Simulation summary

## orthorhombic Ti8SiGeC4S2 (Imm2, no. 44), external pressure of 16 GPa
TPSS results
DOS near EF (about ±0.4 eV): 0.320 states/eV per atom

## monoclinic cadmium aluminate (CdAl2O4) (P21/m, no. 11), +2% biaxial strain parallel to (001)
PET-MAD-S 1.6 (machine-learned potential) results
strain energy: 6.749 meV atom⁻¹
direction-averaged in-plane stress σip (positive for tension): 5.688 GPa

## monoclinic indium niobate (InNbO4) (P2/c, no. 13), -1% biaxial strain parallel to (001)
r2SCAN results
strain energy: 2.436 meV atom⁻¹
direction-averaged in-plane stress σip (positive for tension): -2.962 GPa

## rhombohedral PbHfS3 (R-3, no. 148)
HSE06 results
calculated smallest valence-to-conduction band gap at the same k-point: 2.505 eV
median of the optical transition energies: 5.028 eV

## Y6PdIn2 (P-62m)
MACE-MPA-0 (machine-learned potential) results
polycrystalline shear modulus in the Voigt-Reuss-Hill approximation: 20.54 GPa
VRH Young's modulus: 52.97 GPa
second-order elastic constant C11: 65.00 GPa
second-order elastic constant C12: 28.68 GPa
second-order elastic constant C13: 31.88 GPa
second-order elastic constant C33: 62.32 GPa

## rhombohedral Ti5C4O (R-3m, no. 166)
PBEsol results
DOS near EF (about ±0.2 eV): 0.392 states/eV per atom
polycrystalline shear modulus in the Voigt-Reuss-Hill approximation: 172.9 GPa
VRH Young's modulus: 422.4 GPa
second-order elastic constant C11: 497.1 GPa
second-order elastic constant C12: 124.1 GPa
second-order elastic constant C13: 144.1 GPa

## Ta4Ti3W (P4/mmm)
r2SCAN results
cell volume per atom: 17.4 Å³ per atom

## C28H12F4N4O2S2 (P-1), at 1 GPa
r2SCAN+D4 results
cell volume per atom: 10.3 Å³ per atom
experimental value: C28H12F4N4O2S2 (P-1) at ambient pressure: volume 11.58 Å³/atom (298 K, diffraction)

## VCo2Pb (I4/mmm), on the lattice of VCo2Ge
HSE06 results
net spin moment: 0.75 μ_B/atom

## cubic MoIrCu4 (F-43m, no. 216)
WC results
DOS near EF (about ±0.2 eV): 0.765 states/eV per atom

## monoclinic Nb2As2P (Cm, no. 8)
HSE06 results
DOS near EF (about ±0.2 eV): 0.440 states/eV per atom

## BaAl2Mn2O8 (P-3)
r2SCAN results
net spin moment: 0.46 μ_B/atom